As measured, BeSe (F-43m) has an electronic permittivity of 6.1. revPBE+D3(BJ) predicts that zinc-blende BeSe (F-43m) has a mean electronic relative permittivity of 6.052, a long-wavelength refractive index (mean over directions) of 2.460 and a birefringence (extraordinary less ordinary index) of 0.000.